DFT results

When CsPt₂S₃ (space group R3̄m) is calculated with r2SCAN+rVV10, the density is 6.79 g/cm³, the energy above competing phases is -51 meV/atom and the cohesive energy is 4.53 eV/atom. When LiIO₄ (space group P2₁/c) is calculated with HSE06, the theoretical band gap is 2.6 eV. When Cs₂As₃ (space group Fmmm) is calculated with diffusion Monte Carlo on cohesion (with LDA's fixed nodes), the cohesive energy by diffusion Monte Carlo is 2.57 eV per atom. We ran rev-vdW-DF2 on (Br₂)(Cl₂)(ICl₃) (space group P1) and found that its formation energy is -0.2 eV per atom. When Rb₂CuTaS₄ (space group Fddd) is calculated with HSEsol, the magnetic moment is 0.0 μB per atom. When γ-ZnCl₂ is calculated with HSE06, the theoretical band gap is 5.4 eV. When Mn₄NBr₅ (space group P3̄m1) (element: Mn) is calculated with r2SCAN+U+V, the mean U by linear response in r2SCAN is 4.23 eV and the mean V to the ligands by linear response in r2SCAN is 0.31 eV. When Sr₃AsCl₃ (space group Pm3̄m) is calculated with PBE, the density is 3.22 g/cm³, the energy above competing phases is -45 meV/atom and the cohesive energy is 3.80 eV/atom. When SrRuSbO₆ (space group P312) is calculated with r2SCAN, the largest atomic moment is 1.57 μB, the magnetisation is 0.00 T and the lead of parallel spins over the best other order is -24.7 meV per magnetic atom. When NaFeTc2O6 (space group R3) is calculated with r2SCAN+U, the formation energy is -1.8 eV per atom. When FeGeO₃Br (space group R3̄) is calculated with r2SCAN+rVV10, the magnetic moment is 0.0 μB per atom. When K₃TaS₄ (space group I4̄3m) is calculated with PBE, the volume is 30 Å³ per atom. In experiments on K3TaS4 (Pnma), the volume is 29.71 Å³/atom (293 K, diffraction). When FeGaGe (space group P4/nmm) is calculated with r2SCAN+rVV10, the largest atomic moment is 2.08 μB, the magnetisation is 0.00 T, the size of the spin polarisation at Fermi level is 0.0 % and the lead of parallel spins over the best other order is -56 meV per magnetic atom. When La₂Ni₂O₅ (space group Cmmm) is calculated with r2SCAN+U, the volume is 12 Å³ per atom. We ran r2SCAN+U fit to orders on Ba2NiPoO6 (space group Fm-3m) (transition: Néel) and found that its Curie-Weiss temperature by the fit to orders is -446 K, its magnon bandwidth by the fit to orders is 89 meV and its magnon speed by the fit to orders is 55.7 km/s. When Zr₃Co₄Sn (space group I4/mmm) is calculated with r2SCAN, the magnetic moment is 0.5 μB per atom. When Na₂PtH₄ (space group I4/mmm) is calculated with an optimally tuned hybrid with spin-orbit coupling, the theoretical band gap is 4.1 eV. We ran r2SCAN+rVV10 on MnAlF5 (space group Cmcm) and found that its theoretical least direct gap is 3.88 eV. We ran r2SCAN on PdP₂ (space group Pnma) and found that its volume is 17 Å³ per atom. We ran r2SCAN on VRe₂B (space group Cmcm) and found that its shear modulus is 184 GPa and its Young's modulus is 467 GPa. We ran r2SCAN linear response on PdRuF₆ (space group R3̄) and found that its Curie-Weiss temperature by linear response is -38 K. When LaRh₂Be₂ (space group I4/mmm) is calculated with r2SCAN+rVV10, the volume is 16 Å³ per atom. We ran r2SCAN+rVV10 on KNi₂F₈ (space group P1̄) and found that its largest atomic moment is 1.98 μB and its magnetisation is 0.24 T. When YbLu₂Te₄ (space group C2/m) is calculated with HSE06, the band gap by HSE06 is 1.09 eV. We ran r2SCAN on ScMnNi₂ (space group Fm3̄m) and found that its density is 6.44 g/cm³, its energy above competing phases is 37 meV/atom, its cohesive energy is 4.50 eV/atom and its states at Fermi level is 0.82 per eV per atom. When BaLu₂PtO₅ (space group P4/mbm) is calculated with r2SCAN, the density is 10.44 g/cm³, the energy above competing phases is 47 meV/atom and the cohesive energy is 6.31 eV/atom. We ran r2SCAN on CdBeS₂ (space group F4̄3m) and found that its magnetic moment is 0.0 μB per atom. We ran r2SCANh on CuPSe (space group C2/c) and found that its magnetic moment is 0.0 μB per atom. When Ba₃Fe₂F₁₀ (space group I4/mmm) is calculated with r2SCAN, the volume is 16 Å³ per atom. When Yb₂ZrS₄ (space group Cmmm) is calculated with PBEsol, the energy to lift an f electron into the empty bands, in the Hubbard-I limit is 0.4 eV. When ZrMnIr₂ (space group Pmmm) is calculated with r2SCAN, the formation energy is -0.7 eV per atom. When Sr₄Ni₃O₉ (space group P6̄) is calculated with r2SCAN, the formation energy is -2.0 eV per atom.